| Compound | Symmetry | System | observed | Method | V/N [Å^3/atom] |
|---|---|---|---|---|---|
| monoclinic HfNiSi₄Ti₂ | #6 | - | - | r²SCAN | 15.2 |
| Ni2Ga | P63/mmc | - | - | GGA-PBE | 11.9 |
| B2 NiTi | Pm-3m | - | NiTi (P21/m): volume 13.73 Å³/atom (diffraction) | GGA-PBEsol | 13.1 |
| trigonal Al₃As₂P | #156 | (0001) plane strained biaxially by +0.5% | - | GFN1-xTB (tight binding) | 21.7 |